Simulation summary

Within MACE-MPA-0 (machine-learned potential), Ni2AuCuIn2 [P3m1] is found to have a mean atomic volume of 15.7 Å³/atom.
Within GLLB-SC, PbMgPF [P4/nmm] is found to have an electron effective mass m* of 0.42 m_0.
Within DFT (LDA), CaPdCuGa₂ [I-4m2] (under 2.5 GPa pressure) is found to have a near-Fermi-level density of states (DOS, window half-width ≈ 0.2 eV) of 0.483 states/eV per atom.
Cu3AgO4 [Cmmm] was studied in DFT-r2SCAN, where its near-Fermi-level density of states (DOS, window half-width ≈ 0.4 eV) equals 0.546 states/eV per atom and its energy relative to the ordered Fmmm structure equals 30.91 meV/atom.
Pb₃SnSe₄ [I4/mmm] was studied in TM, where its enthalpy of formation equals -0.53 eV atom⁻¹.
Within MACE-MPA-0 (machine-learned potential), Eu₂O₂Te [P-3m1] is found to have a second-order elastic constant C44 of 31.25 GPa, a ν (Hill average) of 0.371, a vL (polycrystal) of 3.425 km s⁻¹, an aggregate shear-wave velocity VS of 1.549 km s⁻¹ and a Debye temperature from elastic constants of 186.9 K.
CdSnO3 [R3c] (R3 order with 100% unlike pairs) was studied in HISS (remark: doubtful: it includes the strain energy of another functional's geometry), where its total energy with respect to the R-3 configuration with 25% unlike-atom pairs equals 17.27 meV/atom.
Within vdW-DF-cx, LaLu₅Ru₄Ni₂ [I4/mmm] (remark: doubtful: it includes the strain energy of another functional's geometry) is found to have an enthalpy of formation of -0.38 eV atom⁻¹.
Ti3Co5Al2 [P4/mmm] was studied in WC (remark: doubtful: it includes the strain energy of another functional's geometry), where its enthalpy of formation equals -0.53 eV atom⁻¹.
Within MN12-SX, cubic Mg₂Ge is found to have an onset of the high-absorption region (α ≥ 10/μm) of 1.755 eV, a reflectance at 589 nm of 52.10 %, an index of refraction at 589 nm of 5.806, an extinction coefficient k at 589 nm of 1.471, an index of refraction at 193 nm of 0.472 and an extinction coefficient k at 193 nm of 1.979. Measurements on it find a refractive index of 3.9 (at 550 nm, approximate value).
Within OFR2, ZrGe₂ [P6/mmm] is found to have a mean atomic volume of 18.7 Å³/atom. When ZrGe2 (Cmcm) is measured, the volume is 17.78 Å³/atom (diffraction).
Within rVV10, BiSe2 [R-3m] is found to have an enthalpy of formation of -0.14 eV atom⁻¹.
Within PET-OMat-S (machine-learned potential), WNb₁₀ [C2/m] is found to have a Voigt–Reuss–Hill shear modulus of 12.59 GPa, a VRH Young's modulus of 36.90 GPa, a ν (Hill average) of 0.465, a vL (polycrystal) of 4.569 km s⁻¹, an aggregate shear-wave velocity VS of 1.164 km s⁻¹ and a Debye temperature from elastic constants of 150.7 K.
FeAl [Pnma] was studied in DFT-PBEsol, where its magnetic moment equals 0.91 Bohr magnetons per atom.
Within DSH, alpha-N [Pa-3] (started as P213) is found to have a computed bandgap energy of 15.03 eV. When N2 (Pa-3) is measured, the optical gap is 8.5 eV (film, 6 K, VUV absorption).
HfV₂WO₁₀ [P4] was studied in DFT-PBEsol, where its onset of the high-absorption region (α ≥ 10/μm) equals 3.077 eV, its index of refraction at 589 nm equals 2.613, its extinction coefficient k at 589 nm equals 0.161 and its index of refraction at 193 nm equals 1.619.
austenitic FeNi₂Ga (two-up, two-down spin sequence) was studied in DFT-PBEsol, where its largest local magnetic moment (spin contribution) equals 2.704 μB.
CrMoRu₆ [P-6m2] (uniaxial strain ∥ [11-20]: +1%) was studied in MACE-MPA-0 (machine-learned potential), where its energy difference ΔE with respect to the unstrained lattice equals 1.831 meV/atom and its uniaxial tensile stress (negative in compression) equals 4.146 GPa.
Within r²SCAN+D3(BJ), PoBiBr [P3m1] is found to have a mean atomic volume of 35.8 Å³/atom.
Within DD-r²SCANH, C2H12Ga2N2 [P21/c] is found to have a computed lowest direct bandgap of 7.866 eV.
Within DFT-HSE06, Mg₃Sn₃Se₂Te₄ [C2/m] is found to have an enthalpy of formation of -0.66 eV atom⁻¹.
In₄BNP₄ [R3m] (-3.6% strain along [0001], no Poisson relaxation) was studied in DFT-r2SCAN, where its average nearest-neighbor distance ⟨dNN⟩ equals 2.243 Å, its shortest center-to-vertex distance in the B coordination polyhedron equals 1.912 Å and its largest B–ligand distance in the first coordination shell equals 1.912 Å.
V₄CrMn [P4/mmm] (+1.2% (100) biaxial strain) was studied in DFT-r2SCAN, where its c equals 8.953 Å, its mass density equals 6.860 g/cm^3, its average nearest-neighbor distance ⟨dNN⟩ equals 2.497 Å, its shortest center-to-vertex distance in the Cr coordination polyhedron equals 2.503 Å, its largest Cr–ligand distance in the first coordination shell equals 2.503 Å and its out-of-plane strain normal to (100) equals -0.799 %.
HfTiGe₂O₈ [C2/m] was studied in revTPSS, where its computed bandgap energy equals 1.60 eV.